First-principles data

Cd2SSe (space group P3m1) by hybrid DFT (HSE06) => calculated smallest direct gap 1.772 eV
YScGa2N4 (space group P4mm), at the lattice parameters of YScIn2N4 by HSE03 => calculated smallest direct gap 0.911 eV
Sc2InN3 (space group I4/mmm), (001) biaxial strain, ε = +0.75% by DFT (PBEsol) => calculated smallest direct gap 0.481 eV
rock-salt CaS (space group Fm-3m), -0.8% biaxial strain in the (111) plane by DFT-LDA => calculated smallest direct gap 2.819 eV; vs experiment: unstrained CaS (Fm-3m): smallest direct gap 5.3 eV
fluorite CdF2, 10 GPa by HSE06@PBE => calculated smallest direct gap 5.730 eV; vs experiment: CdF2 (Fm-3m) at ambient pressure: smallest direct gap 8.7 eV
cubic Mg2Si by rSCAN => calculated smallest direct gap 2.464 eV; vs experiment: smallest direct gap 2.27 eV (antifluorite, E0 transition at k = 0, tentative assignment, electroreflectance)
NaNCO (space group R3m), (0001) biaxial strain, ε = +1.5% by DFT (r2SCAN) => calculated smallest direct gap 5.159 eV
stishovite (SiO2) (space group P4_2/mnm), uniaxial [100] strain of +2% by GW (G₀W₀@PBE) => calculated smallest direct gap 8.271 eV; vs experiment: unstrained SiO2 (P42/mnm): optical gap 8.75 eV (single crystal, 290 K, optical absorption threshold)